Calculated properties

formula, symmetry, system, functional, remark, top zone-centre optical mode [cm⁻¹], measured
ClGa, C2/m, -, PET-OMAD-S+D3(BJ) (machine-learned potential), without LO-TO splitting, 317, -
Ca3LiO4Tl, Cm, -, MACE-MPA-0 (machine-learned potential), without LO-TO splitting, 505, -
CuPd2Sn, Fm-3m, -, BEEF-vdW, without LO-TO splitting, 166, -
BaMnOSb2Ti, Pmmm, -, r²SCAN, without LO-TO splitting, 371, -
LaNi2ScSn2, P-3m1, shear strain of +2.25% between the [11-20] and [0001] directions, r²SCAN, without LO-TO splitting, 233, -
CoCuTi2, Imm2, on the lattice of CoCuAl2, MACE-MPA-0 (machine-learned potential), doubtful: it relaxed to a cell whose proportions differ from the given one's by over 8%; without LO-TO splitting, 302, -
Mo5Zr, P4/mmm, -, PBEsol, without LO-TO splitting, 264, -
AlP, P42/mnm, -, PET-OMat-S (machine-learned potential), without LO-TO splitting, 454, -
Ni3SnN, Pm-3m, +3% biaxial strain in the (111) plane, r²SCAN, without LO-TO splitting, 477, -
LiS2Tl, P-4m2, -, PBEsol, without LO-TO splitting, 393, -
Al2AuTi, P4/mmm, -, vdW-DF-cx, without LO-TO splitting, 349, -
Ga4Al3NP6, R3m, -, SevenNet-0 (machine-learned potential), without LO-TO splitting, 514, -
NiPdZr4, P4/mmm, -, r²SCAN, without LO-TO splitting, 231, -
GeTa3C3Sn, Amm2, -, r²SCAN, without LO-TO splitting, 643, -
NbSi2Ti, Pmn21, -, PET-MAD-S 1.6 (machine-learned potential), without LO-TO splitting, 458, -
Al3Co4Sn, P4/mmm, -, r²SCAN, without LO-TO splitting, 418, -
Sn2PtSe6, P-31m, -0.75% biaxial strain in the (0001) plane, r2SCAN+rVV10, without LO-TO splitting, 241, -
HfO4Sr2, Pbam, "(001) biaxial strain, ε_∥ = +3%, ε_⊥ = 0", PBEsol, without LO-TO splitting, 595, -
NiCuAl2, R3m, -, PBEsol, without LO-TO splitting, 345, -
Ag3CuNi, Cm, -, HSE06, without LO-TO splitting, 187, -
karelianite (O3V2), -, -, PBEsol, without LO-TO splitting, 633, -
As2SSe2, R-3m, "+3% biaxial strain in the (0001) plane, other dimensions held", rVV10, without LO-TO splitting, 231, -
ILaN2Zr, P21/m, under 2 GPa, r²SCAN, without LO-TO splitting, 676, -
C3W4, R3m, -, PBEsol, without LO-TO splitting, 726, -
B-type O3Sc2, -, +0.75% [001] uniaxial strain, PBEsol, without LO-TO splitting, 668, "unstrained O3Sc2 (Ia-3): highest zone-centre phonon 669 cm⁻¹ (powder, Raman)"
LaRh2B2C, I4/mmm, -, PBEsol, without LO-TO splitting, 1225, -
Br3FHRb5, Cm, -, r²SCAN, without LO-TO splitting, 541, -
As2Ge2S2Te3, R3m, -, rVV10, without LO-TO splitting, 241, -
Ru2SiV, P4/mmm, -, PBEsol, without LO-TO splitting, 397, -
Nb5Pt, C2/m, -, HSE06, without LO-TO splitting, 253, -
ScZrSnC, P-3m1, -, PET-OMat-S (machine-learned potential), without LO-TO splitting, 549, -
K2NiF4-type Ba2O4Zr, -, -, PBEsol, without LO-TO splitting, 531, -